Within GFN1-xTB (tight binding), Al6 As3 Ga4 In2 P9 in P1 is found to have an arithmetic mean of the Voigt and Reuss shear moduli of 30.60 GPa, an isotropic Young's modulus in the Voigt–Reuss–Hill (VRH) scheme of 79.93 GPa, an ω_max(Γ) of the simulation cell of 403.8 cm⁻¹, a Poisson's ratio (Voigt–Reuss–Hill average) of 0.306, an empirically estimated Vickers hardness of 4.621 GPa and a polycrystalline P-wave velocity of 5.512 km s⁻¹.

Within PET-OMat-S (machine-learned potential), Ag1 Li2 Na1 Se2 in P-4m2 is found to have an arithmetic mean of the Voigt and Reuss shear moduli of 11.56 GPa, an isotropic Young's modulus in the Voigt–Reuss–Hill (VRH) scheme of 31.21 GPa and an E_mix (ref. NaLiSe and AgLiSe, both F-43m) of 5.920 meV/atom.

Within MACE-MPA-0 (machine-learned potential), ordered Sn0.5Si0.5O2 in C222_1 is found to have an arithmetic mean of the Voigt and Reuss shear moduli of 19.83 GPa, an isotropic Young's modulus in the Voigt–Reuss–Hill (VRH) scheme of 44.27 GPa and an ω_max(Γ) of the simulation cell of 990.1 cm⁻¹.

CdSnSb2 in P3m1 was studied in PET-OMat-S (machine-learned potential), where its arithmetic mean of the Voigt and Reuss shear moduli equals 12.41 GPa, its isotropic Young's modulus in the Voigt–Reuss–Hill (VRH) scheme equals 33.33 GPa, its elastic modulus C11 equals 56.88 GPa, its elastic modulus C12 equals 37.15 GPa, its elastic modulus C13 equals 17.96 GPa and its elastic modulus C33 equals 59.93 GPa.

Ba3 Cd1 O4 in Pm-3m was studied in MACE-MPA-0 (machine-learned potential), where its arithmetic mean of the Voigt and Reuss shear moduli equals 35.25 GPa, its isotropic Young's modulus in the Voigt–Reuss–Hill (VRH) scheme equals 90.18 GPa, its ω_max(Γ) of the simulation cell equals 241.9 cm⁻¹, its Poisson's ratio (Voigt–Reuss–Hill average) equals 0.279, its polycrystalline P-wave velocity equals 4.348 km s⁻¹ and its transverse wave speed cT in a polycrystalline solid equals 2.406 km s⁻¹.

S2 Se1 Ti3 in Cm was studied in DFT (PBEsol), where its arithmetic mean of the Voigt and Reuss shear moduli equals 103.2 GPa and its isotropic Young's modulus in the Voigt–Reuss–Hill (VRH) scheme equals 250.8 GPa.

Within SevenNet-l3i5 (machine-learned potential), Mo1 O3 in P6/mmm is found to have an arithmetic mean of the Voigt and Reuss shear moduli of 88.92 GPa, an isotropic Young's modulus in the Voigt–Reuss–Hill (VRH) scheme of 219.9 GPa, an elastic modulus C11 of 296.9 GPa, an elastic modulus C12 of 73.98 GPa, an elastic modulus C13 of 14.13 GPa and an elastic modulus C33 of 462.2 GPa.

S2 Se1 Te3 Zn6 in P-4m2 was studied in PET-OMAD-S (machine-learned potential), where its arithmetic mean of the Voigt and Reuss shear moduli equals 26.99 GPa, its isotropic Young's modulus in the Voigt–Reuss–Hill (VRH) scheme equals 70.09 GPa, its elastic modulus C11 equals 105.1 GPa, its elastic modulus C12 equals 24.50 GPa, its elastic modulus C13 equals 45.43 GPa and its elastic modulus C33 equals 80.84 GPa.

N3 Sc2 Y1 in Immm was studied in PET-MAD-S 1.6 (machine-learned potential), where its arithmetic mean of the Voigt and Reuss shear moduli equals 142.0 GPa, its isotropic Young's modulus in the Voigt–Reuss–Hill (VRH) scheme equals 334.0 GPa, its Poisson's ratio (Voigt–Reuss–Hill average) equals 0.176, its polycrystalline P-wave velocity equals 8.585 km s⁻¹, its transverse wave speed cT in a polycrystalline solid equals 5.381 km s⁻¹ and its elastic-constant Debye temperature TD equals 760.9 K.

Within PET-MAD-S 1.6 (machine-learned potential), Pd1 Si2 Ti1 in Pmn2_1 is found to have an arithmetic mean of the Voigt and Reuss shear moduli of 49.10 GPa and an isotropic Young's modulus in the Voigt–Reuss–Hill (VRH) scheme of 131.8 GPa.

Within DFT (PBE), ordered Ta0.5Nb0.5N in P-6m2 is found to have an arithmetic mean of the Voigt and Reuss shear moduli of 228.6 GPa, an isotropic Young's modulus in the Voigt–Reuss–Hill (VRH) scheme of 556.1 GPa, an elastic modulus C11 of 603.6 GPa, an elastic modulus C12 of 200.8 GPa, an elastic modulus C13 of 138.2 GPa and an elastic modulus C33 of 786.9 GPa.

Within Stillinger-Weber (force field), Cd6 S4 Se1 Te1 in C222 is found to have an arithmetic mean of the Voigt and Reuss shear moduli of 34.33 GPa, an isotropic Young's modulus in the Voigt–Reuss–Hill (VRH) scheme of 85.58 GPa, an ω_max(Γ) of the simulation cell of 373.5 cm⁻¹, an E_mix (ref. Cd3S2Se and Cd3S2Te, both I-4m2) of 3.789 meV/atom, a Poisson's ratio (Voigt–Reuss–Hill average) of 0.246 and a polycrystalline P-wave velocity of 4.417 km s⁻¹.

Br1 Cl2 Li3 in I4/mmm was studied in r2SCAN+D3(BJ), where its arithmetic mean of the Voigt and Reuss shear moduli equals 24.37 GPa, its isotropic Young's modulus in the Voigt–Reuss–Hill (VRH) scheme equals 59.31 GPa, its elastic modulus C11 equals 68.30 GPa, its elastic modulus C12 equals 16.73 GPa, its elastic modulus C13 equals 19.65 GPa and its elastic modulus C33 equals 65.50 GPa.

Within MACE-MPA-0 (machine-learned potential), AuAgIn in R3m is found to have an arithmetic mean of the Voigt and Reuss shear moduli of 11.19 GPa, an isotropic Young's modulus in the Voigt–Reuss–Hill (VRH) scheme of 31.70 GPa, an elastic modulus C11 of 63.64 GPa, an elastic modulus C12 of 53.77 GPa, an elastic modulus C13 of 64.73 GPa and an elastic modulus C33 of 119.8 GPa.

Within PET-OMat-S (machine-learned potential), Co10 Fe2 Mn2 Ni1 Pd1 in I4/mmm is found to have an arithmetic mean of the Voigt and Reuss shear moduli of 78.29 GPa, an isotropic Young's modulus in the Voigt–Reuss–Hill (VRH) scheme of 190.7 GPa, an ω_max(Γ) of the simulation cell of 285.8 cm⁻¹, an E_mix (ref. MnFeCo5Ni and MnFeCo5Pd, both P4/mmm) of 5.459 meV/atom, a Poisson's ratio (Voigt–Reuss–Hill average) of 0.218 and a polycrystalline P-wave velocity of 4.931 km s⁻¹.

Ca3 Cl8 Mg1 in C2/m was studied in PET-MAD-S 1.6+D3(BJ) (machine-learned potential), where its arithmetic mean of the Voigt and Reuss shear moduli equals 11.67 GPa, its isotropic Young's modulus in the Voigt–Reuss–Hill (VRH) scheme equals 29.35 GPa, its ω_max(Γ) of the simulation cell equals 315.1 cm⁻¹, its E_mix (ref. MgCl2 and CaCl2, both P-3m1) equals 13.91 meV/atom and its Poisson's ratio (Voigt–Reuss–Hill average) equals 0.257.

Al1 H3 in Fd-3m was studied in PET-OMat-S (machine-learned potential), where its arithmetic mean of the Voigt and Reuss shear moduli equals 31.84 GPa, its isotropic Young's modulus in the Voigt–Reuss–Hill (VRH) scheme equals 72.15 GPa, its elastic modulus C11 equals 68.01 GPa, its elastic modulus C12 equals 15.16 GPa and its elastic modulus C44 equals 36.06 GPa.

Within PET-OMAD-S (machine-learned potential), Au is found to have an arithmetic mean of the Voigt and Reuss shear moduli of 17.57 GPa, an isotropic Young's modulus in the Voigt–Reuss–Hill (VRH) scheme of 50.86 GPa, an elastic modulus C11 of 176.6 GPa, an elastic modulus C12 of 152.9 GPa, an elastic modulus C44 of 22.93 GPa and a Poisson's ratio (Voigt–Reuss–Hill average) of 0.447. Measurements on it find a shear modulus of 27.9 GPa (polycrystal, cast block, average over directions, torsion), a Young's modulus of 79 GPa (annealed), a C11 of 186 GPa (fcc, single crystal, 298 K), a C12 of 162.98 GPa (single crystal, 296.5 K), a C44 of 42 GPa (fcc, 298 K) and a Poisson's ratio of 0.42.

Within MACE-MPA-0 (machine-learned potential), Co5 Fe3 Pt2 in P4/mmm is found to have an arithmetic mean of the Voigt and Reuss shear moduli of 86.21 GPa, an isotropic Young's modulus in the Voigt–Reuss–Hill (VRH) scheme of 226.5 GPa, an elastic modulus C11 of 291.5 GPa, an elastic modulus C12 of 130.1 GPa, an elastic modulus C13 of 183.4 GPa and an elastic modulus C33 of 246.3 GPa.

Within DFT-LDA, Ga1 Sb1 (remark: doubtful: the k-mesh, or the interpolation on it, may be too coarse) is found to have an arithmetic mean of the Voigt and Reuss shear moduli of 24.73 GPa, an isotropic Young's modulus in the Voigt–Reuss–Hill (VRH) scheme of 63.24 GPa, an elastic modulus C44 of 27.53 GPa, a transverse wave speed cT in a polycrystalline solid of 2.089 km s⁻¹ and an elastic-constant Debye temperature TD of 228.0 K. In experiments on it, the shear modulus is 34 GPa (polycrystal, 298 K), the Young's modulus is 76 GPa (cubic, 298 K), the C44 is 43.2 GPa (zinc blende, 300 K), the transverse speed of sound is 2.52 km/s and the Debye temperature is 274 K (zincblende, 200 K, calorimetric).

Within DFT (PBE), Be1 Cd2 S1 Se2 in Imm2 is found to have an arithmetic mean of the Voigt and Reuss shear moduli of 23.03 GPa, an isotropic Young's modulus in the Voigt–Reuss–Hill (VRH) scheme of 60.69 GPa, a Poisson's ratio (Voigt–Reuss–Hill average) of 0.318, a polycrystalline P-wave velocity of 4.169 km s⁻¹ and a transverse wave speed cT in a polycrystalline solid of 2.154 km s⁻¹.

PbAs2O6 in P-31m was studied in DFT (PBEsol), where its arithmetic mean of the Voigt and Reuss shear moduli equals 58.63 GPa, its isotropic Young's modulus in the Voigt–Reuss–Hill (VRH) scheme equals 152.0 GPa, its elastic modulus C11 equals 272.0 GPa, its elastic modulus C12 equals 113.2 GPa, its elastic modulus C13 equals 67.26 GPa and its elastic modulus C33 equals 149.2 GPa.

Within DFT (PBE), Al1 Co4 Fe3 in Im-3m is found to have an arithmetic mean of the Voigt and Reuss shear moduli of 97.91 GPa, an isotropic Young's modulus in the Voigt–Reuss–Hill (VRH) scheme of 249.7 GPa, a largest on-site spin moment of 2.804 μ_B and an E_mix (ref. CoFe and CoAl, both Pm-3m) of 3.544 meV/atom.

Within PET-OMat-S+D3(BJ) (machine-learned potential), ordered Al0.5In0.5N in P-4m2 is found to have an arithmetic mean of the Voigt and Reuss shear moduli of 79.45 GPa, an isotropic Young's modulus in the Voigt–Reuss–Hill (VRH) scheme of 204.6 GPa, an E_mix (ref. AlN and InN, both F-43m) of 59.61 meV/atom, a Poisson's ratio (Voigt–Reuss–Hill average) of 0.287, a polycrystalline P-wave velocity of 6.963 km s⁻¹ and a transverse wave speed cT in a polycrystalline solid of 3.804 km s⁻¹.

C7 N1 Zr8 in Fm-3m was studied in PET-OMAD-S (machine-learned potential), where its arithmetic mean of the Voigt and Reuss shear moduli equals 147.3 GPa, its isotropic Young's modulus in the Voigt–Reuss–Hill (VRH) scheme equals 361.6 GPa, its elastic modulus C11 equals 486.7 GPa, its elastic modulus C12 equals 88.59 GPa, its elastic modulus C44 equals 120.2 GPa and its ω_max(Γ) of the simulation cell equals 667.2 cm⁻¹.

Within PBEsol+U, Ba1 Hf1 O6 Sr1 Ti1 in Pmmm is found to have an arithmetic mean of the Voigt and Reuss shear moduli of 104.1 GPa, an isotropic Young's modulus in the Voigt–Reuss–Hill (VRH) scheme of 260.6 GPa, an ω_max(Γ) of the simulation cell of 790.4 cm⁻¹, a Poisson's ratio (Voigt–Reuss–Hill average) of 0.252, a polycrystalline P-wave velocity of 6.739 km s⁻¹ and a transverse wave speed cT in a polycrystalline solid of 3.881 km s⁻¹.

In2Ga2PSb3 in Amm2 was studied in MACE-MPA-0 (machine-learned potential), where its arithmetic mean of the Voigt and Reuss shear moduli equals 21.07 GPa, its isotropic Young's modulus in the Voigt–Reuss–Hill (VRH) scheme equals 55.09 GPa, its ω_max(Γ) of the simulation cell equals 288.2 cm⁻¹, its E_mix (ref. Ga4PSb3 and In4PSb3, both Amm2) equals 6.743 meV/atom, its Poisson's ratio (Voigt–Reuss–Hill average) equals 0.307 and its empirically estimated Vickers hardness equals 3.182 GPa.

Ag1 Tl1 in Pm-3m was studied in DFT (PBEsol), where its arithmetic mean of the Voigt and Reuss shear moduli equals 2.87 GPa, its isotropic Young's modulus in the Voigt–Reuss–Hill (VRH) scheme equals 8.47 GPa and its Poisson's ratio (Voigt–Reuss–Hill average) equals 0.476.

Within PET-OMat-S (machine-learned potential), Co2 Ni1 Ru1 Si8 in Pmmm is found to have an arithmetic mean of the Voigt and Reuss shear moduli of 46.02 GPa and an isotropic Young's modulus in the Voigt–Reuss–Hill (VRH) scheme of 125.6 GPa.

Fe3 Mn2 Ni4 Pt3 in Pm was studied in PET-OMat-S (machine-learned potential), where its arithmetic mean of the Voigt and Reuss shear moduli equals 120.7 GPa, its isotropic Young's modulus in the Voigt–Reuss–Hill (VRH) scheme equals 316.9 GPa, its ω_max(Γ) of the simulation cell equals 267.0 cm⁻¹, its E_mix (ref. Fe5Pt3Ni4 and Mn5Pt3Ni4, both Pm) equals -9.677 meV/atom, its Poisson's ratio (Voigt–Reuss–Hill average) equals 0.312 and its polycrystalline P-wave velocity equals 5.870 km s⁻¹.

Within MACE-MPA-0+D3(BJ) (machine-learned potential), Cd1 Cl8 Mg2 Zn1 in P-1 is found to have an arithmetic mean of the Voigt and Reuss shear moduli of 15.73 GPa, an isotropic Young's modulus in the Voigt–Reuss–Hill (VRH) scheme of 39.75 GPa, an ω_max(Γ) of the simulation cell of 307.8 cm⁻¹ and an E_mix (ref. MgCdCl4 and MgZnCl4, both C2/m) of 3.590 meV/atom.

ordered Ge0.1Si0.9 in R3m was studied in PET-MAD-S 1.6 (machine-learned potential), where its arithmetic mean of the Voigt and Reuss shear moduli equals 54.53 GPa, its isotropic Young's modulus in the Voigt–Reuss–Hill (VRH) scheme equals 134.9 GPa, its elastic modulus C11 equals 166.2 GPa, its elastic modulus C12 equals 50.35 GPa, its elastic modulus C13 equals 40.30 GPa and its elastic modulus C33 equals 175.5 GPa.